{"formula": "ideal β-cristobalite GeO₂", "case": "-2% (110) biaxial strain", "xc": "DFT (PBEsol)", "volume [Å³/atom]": 21.1, "experimental value": "unstrained GeO2 (P42/mnm): volume 9.23 Å³/atom (diffraction)"}
{"formula": "ordered AlAs₀.₂₅Sb₀.₇₅", "sg": "Cmmm", "xc": "DFT (r2SCAN)", "energy of formation [eV/atom]": 0.27}